DFT results

Ge2BiSbTe5 [R3m], +0.8% biaxial strain in the (0001) plane | LDA | cell volume per atom: 30.0 Å³ per atom
Fe7Ni [Im-3m] | PBE | spin polarisation of the electronic states near the Fermi level: -23.41 % | maximum local spin moment: 2.529 μ_B
AgIn4 [Ccce] | PBE | ρ_calc: 7.194 g/cc | ⟨d_NN⟩: 2.906 Å | cell parameter a: 6.450 Å | cell parameter along the b axis: 12.58 Å | length of lattice vector c: 6.454 Å | ⟨d⟩ from the Ag site to its 8 NNs: 2.918 Å
WAsBr [P-6m2] | rSCAN (remark: doubtful: it includes the strain energy of another functional's geometry) | formation energy per atom: 0.22 eV per atom
In5P3Bi2 [I-4m2] | SevenNet-0 (machine-learned potential) (remark: doubtful: it relaxed to a cell whose proportions differ from the given one's by over 8%) | formation energy per atom: -0.06 eV per atom
GaAl2N2P [P21], [100] axis strained uniaxially by +3% | GLLB-SC | m_h* (harmonic average over directions): 0.560 m_0
Ba3Nb2SnO9 [Cmmm] | SevenNet-l3i5 (machine-learned potential) | bulk modulus K: 144 GPa
GeSiCSn [Pmn21], [100] axis strained uniaxially by +3% | PBEsol (remark: doubtful) | E_strained − E_unstrained: 6.207 meV atom⁻¹
FeNiB2 [Pmc21], +2.25% biaxial strain in the (001) plane | PBEsol | cell volume per atom: 7.9 Å³ per atom
In5GaN6 [Pmm2] | GFN1-xTB (tight binding) (remark: without LO-TO splitting) | ω_max(Γ): 466 cm-1
InS [R3m] | r2SCAN+D3(BJ) | formation energy per atom: -0.75 eV per atom; vs expt.: InS (Pnnm): formation enthalpy = -0.715 eV/atom
InGa3Sb2N6 [P3m1] | PBE | density of states within about 0.4 eV of the Fermi energy: 0.184 states/eV per atom
Ti4AlN3 [P63/mmc] | PBEsol | cell volume per atom: 11.1 Å³ per atom; vs expt.: volume = 11.33 Å³/atom (diffraction)
In3AlN3Sb [Pmm2], +2.4% [100]/[001] shear strain | PBEsol | ⟨d_NN⟩: 2.136 Å | shortest Al nearest-neighbour distance: 1.935 Å | d_max from Al to its first coordination shell: 1.935 Å
spinel LiTi2O4 | PBEsol | ρ_calc: 3.792 g/cc | ⟨d_NN⟩: 1.988 Å | cell parameter a: 8.358 Å | ⟨d⟩ from the O site to its 4 NNs: 1.991 Å; vs expt.: a = 8.405 Å (spinel, 300 K)
LiBr [F-43m] | PBEsol | cell volume per atom: 24.5 Å³ per atom; vs expt.: LiBr (Fm-3m): volume = 20.81 Å³/atom (diffraction)